Simulation summary

vacancy-ordered double perovskite SnRb₂Cl₆, uniaxially strained by +1% along [001] by PBEsol -> calculated band gap 2.4 eV; vs experiment: unstrained SnRb2Cl6 (Fm-3m): optical gap 4.42 eV (powder, diffuse reflectance)
monoclinic AlGa₂B₃N₂P₄ in Cm, #8, +1.5% (001) biaxial strain by LDA (remark: doubtful: the gap is so narrow that the bands may be crossed or inverted) -> calculated band gap 0.1 eV